Calculated properties

Within DFT-r2SCAN, BaZnIn (C2/m) is found to have a mass per unit volume of 5.95 g/cm3, an energy above the convex hull of competing phases of 54 meV/atom, a cohesive energy E$_{c}$ of 2.38 eV per atom and a density of states at the Fermi energy of 0.79 per eV per atom. Within DFT-r2SCAN, Mg2Mo3O8 (P63mc) is found to have a heat of formation of -2.43 eV per atom. Within DFT-HSE06, MoZrO$_{5}$ (C2/c) is found to have a volume per atom of 17.4 Å^3/atom. Cr$_{7}$Ba$_{8}$SbF$_{40}$ (P1) was studied in r2SCANh, where its heat of formation equals -3.65 eV per atom. Al$_{2}$Cu$_{2}$Se$_{3}$S (C2) (gap: own, wavelength: 589, thickness: 500) was studied in r2SCAN with independent particles and B3LYP's gap, at 589 nm, where its real part of the refractive index at 589 nm (provided the direct gap exceeds the photon energy) equals 2.53 and its birefringence Δn at 589 nm for a photon energy below the direct gap equals 0.038. Cl$_{i}$ in Ni$_{5}$Ge$_{2}$ (P6$_{3}$cm) was studied in DFT-r2SCAN, where its ΔV on adding one Cl atom equals 16.4 Å3 and its net spin moment change of the simulation cell after inserting one chlorine atom equals 0.00 Bohr magnetons. Measurements on CdYCsSe3 (Cmcm) find an optical gap of 2.54 eV (for light along the 11.1 Å axis, at an unstated temperature, by optical absorption, on a single crystal). CdYCsSe$_{3}$ (Cmcm) was studied in DFT-HSE06, where its theoretical electronic band gap equals 3.14 eV. Within DFT-r2SCAN, the (201) surface of Fe3Co7 (C2/m) is found to have a γ$_{surf}$ of 2.70 J m⁻². Within rev-vdW-DF2, hexagonal Bi$_{2}$Ge$_{2}$Te$_{5}$ is found to have a volume per atom of 31.2 Å^3/atom. Within DFT-r2SCAN, ScRbO$_{2}$ (P6$_{3}$/mmc) is found to have an energy separation to the next conduction band at the CBM of 0.74 eV, a minimum VB1–VB2 splitting over states near the VBM of 0.00 eV, a smallest principal effective mass of holes of 3.13 m_0, a m$_{h}$* along the heaviest direction of 3.17 m_0, a splitting between the spin-up and spin-down valence band maxima of 0.00 eV and a splitting between the top two valence bands at the VBM of 0.01 eV. Within DFT-r2SCAN, TiAl$_{2}$Ga$_{2}$O$_{8}$ (C2/m) is found to have a compression modulus of 175 GPa. the Ga$_{2}$ZnGeAs$_{4}$ (110) surface (I-42m) was studied in r2SCAN+rVV10, where its electron affinity χ from a semilocal functional equals 4.27 eV and its semilocal ionization energy equals 5.11 eV. As measured, Cr5Ba5O14 (P-3m1) has an ordered moment of 2.1 μB (5-layer polytype, for Cr, 5 K, neutron powder diffraction). Within DFT-HSE06, Cr$_{5}$Ba$_{5}$O$_{14}$ (P-3m1) is found to have a highest magnetic moment on any atom of 2.38 Bohr magnetons, a J$_{s}$ of 0.00 T and an energy gain of the FM state over the most stable alternative spin configuration of -71 meV per magnetic atom. H$_{i}$ in Nb$_{8}$SrO$_{14}$ (Pbam) was studied in r2SCAN, against HSE06's band edges, where its formation energy of H_i⁺ at the VBM equals -0.69 eV. Within DFT-HSE06, U2V2O11 (P21/c) is found to have a theoretical electronic band gap of 4.21 eV. Within DFT-r2SCAN, Li6Mn2O7 (P-1) is found to have a compression modulus of 114 GPa. O$_{i}$ in MoTi$_{4}$Ge$_{3}$ (P6$_{3}$22) was studied in DFT-r2SCAN, where its binding energy of a single interstitial O atom equals 5.56 eV, its ΔV on adding one O atom equals -3.6 Å3 and its net spin moment change of the simulation cell after inserting one oxygen atom equals 0.00 Bohr magnetons. VBa$_{2}$O$_{4}$ (P2$_{1}$/c) was studied in r2SCAN+U+rVV10, where its heat of formation equals -2.96 eV per atom. the Tl$_{5}$Ho$_{4}$ (10-10) surface (P6$_{3}$/mcm) was studied in DFT-r2SCAN, where its WF equals 3.49 eV. In$_{2}$Rb$_{3}$Sb$_{3}$ (Cmcm) was studied in DFT-r2SCAN, where its net magnetization equals 0.00 μ_B/atom. Within r2SCAN+D3, the CsBr$_{2}$F (110) surface (P4/mmm) is found to have a semilocal ionization energy of 6.02 eV and an electron affinity χ from a semilocal functional of 3.89 eV. Within DFT-r2SCAN, GaNi$_{3}$Dy$_{4}$ (Pmm2) is found to have a volume per atom of 20.5 Å^3/atom. the TiHf$_{2}$N$_{2}$ (01-15) surface (R-3m) was studied in the study of adsorption in HSE06 (starting from r2SCAN's structures), where its HSE06 adsorption energy of H equals -1.54 eV. Within DFT-PBEsol, the AlCo$_{2}$Pr$_{2}$ (013) surface (Immm) (no spin) is found to have a WF of 3.23 eV. KAg3TiSe4 (P-43m) was studied in r2SCAN+rVV10, where its heat of formation equals -0.75 eV per atom. Within DFT-HSE06, Nb$_{4}$Ti$_{3}$Ba$_{8}$O$_{24}$ (P3m1) is found to have a volume per atom of 14.0 Å^3/atom. defect chalcopyrite manganese gallium selenide (gap: HSE06, wavelength: 589, thickness: 500) was studied in r2SCAN with independent particles and HSE06's gap, where its α(589 nm) equals 0.00 per μm, its photovoltaic efficiency limit for an absorber thickness of 500 nm equals 7.6 % and its IPA optical dielectric constant equals 6.31. Within DFT-r2SCAN, TiNb4In (Amm2) is found to have a net magnetization of 0.00 μ_B/atom. Within DFT-r2SCAN, BeZnSi$_{2}$N$_{4}$ (Pc) is found to have a heat of formation of -1.15 eV per atom. VCaSiO$_{5}$ (P2$_{1}$/c) (ion: Cu, by: interstitial, directions: 1) was studied in HSE06 (on a learned potential's structures, which DFT didn't relax again where its forces were small, with any size correction from that potential's own relaxations, and in HSE06's lattice), where its E$_{m}$ (Cu_i, lowest-barrier path, HSE06) equals 1.012 eV. MoLiO$_{2}$ (P-1) was studied in DFT-r2SCAN, where its particle flatness (Wulff model) equals 1.52 and its Wulff area fraction of the main facet family equals 34 %. Experimentally, CrTaO4 (alloy, P42/mnm) has a shear modulus of 107 GPa and a Young's modulus of 268 GPa. Within r2SCAN+U, chromium tantalate (I4$_{1}$md) is found to have a rigidity modulus of 115 GPa and an E-modulus of 296 GPa.